1. monoclinic ZrLi2Na2SO3 in Cm: MACE-MPA-0+D3(BJ) (machine-learned potential) elastic-constant Debye temperature TD 479.9 K
2. tetragonal Y4SiGeS2 in I-4m2: MACE-MPA-0 (machine-learned potential) bulk modulus 75 GPa
3. scheelite-type MoBaO4 in I4_1/a: r2SCAN calculated maximum bandgap in the neighbourhood of the Fermi energy 4.463 eV, calculated gap between the highest occupied and lowest unoccupied levels 4.463 eV [observed: band gap = 4.43 eV (Urbach fit of absorption edge)]
4. TlHf2C MAX phase, In_Tl, 1 in 8: r²SCAN+SOC substitution energy E_sub -0.27 eV
5. tetragonal Ti4Sr3BaO12 in P4/mmm: HSE06 calculated maximum bandgap in the neighbourhood of the Fermi energy 3.295 eV, calculated gap between the highest occupied and lowest unoccupied levels 3.295 eV [observed: Ba0.25Sr0.75TiO3 (alloy, Pm-3m): band gap = 3.4 eV (film, UV-vis spectrophotometry)]
6. orthorhombic Al2GaPAs2 (100) surface in Immm, 5.4 Å film: vdW-DF3-opt2 DOS within ~0.2 eV of EF 0.484 states/eV per atom
7. chalcopyrite CdGeP2 in I-42d, Se_Ge, 1 in 8: MACE-MPA-0 (machine-learned potential) substitution energy E_sub 1.57 eV
8. tetragonal GaFe4Ti5 in P4/mmm: HSE06 DOS within ~0.4 eV of EF 0.258 states/eV per atom
9. CaPb7Se8 in Fmm2, close pair: r2SCAN calculated maximum bandgap in the neighbourhood of the Fermi energy 0.805 eV, calculated gap between the highest occupied and lowest unoccupied levels 0.805 eV
10. tetragonal Co2RbSe2 (101) surface in I4/mmm, 7.4 Å film: r2SCAN (remark: doubtful: it includes the strain energy of another functional's geometry) E_surf 0.55 J m⁻²
11. tetragonal ordered Hf0.75Zr0.25O2 in I-42m, V_Hf (q = 0) (site 1 of 2), 24-atom cell: LDA net magnetic moment of the simulation cell (spin only) 4 μ_B, maximum spin magnetic moment on a single atom 0.664 μ_B
12. L12 Pt3Ti (311) surface in Pm-3m, 3.5 Å film: PBEsol E_surf 2.49 J m⁻²
13. tetragonal Ga2NiRhLa in P4/nmm, Rh_Ni (q = 0), 30-atom cell: HSE06 DOS within ~0.4 eV of EF 0.418 states/eV per atom
14. hexagonal TaLiO2 in P6_3/mmc: SevenNet-0 (machine-learned potential) elastic constant C44 41.91 GPa, VRH Poisson's ratio 0.345, polycrystalline longitudinal sound velocity 5.042 km s⁻¹, polycrystalline transverse sound velocity 2.454 km s⁻¹, elastic-constant Debye temperature TD 384.1 K
15. orthorhombic Zn8S4Se3Te in Pmm2, S_Se (q = 0) (site 2 of 2), 32-atom cell: RS-DDH calculated maximum bandgap in the neighbourhood of the Fermi energy 2.043 eV, calculated gap between the highest occupied and lowest unoccupied levels 2.043 eV
16. trigonal ordered ZnSe0.5Te0.5 in P3m1, V_Te (q = 0) (site 3 of 4), 48-atom cell: HSE06 calculated maximum bandgap in the neighbourhood of the Fermi energy 1.323 eV, calculated gap between the highest occupied and lowest unoccupied levels 1.323 eV [observed: undoped ZnSe0.5Te0.5 (alloy, F-43m): band gap = 2.12 eV]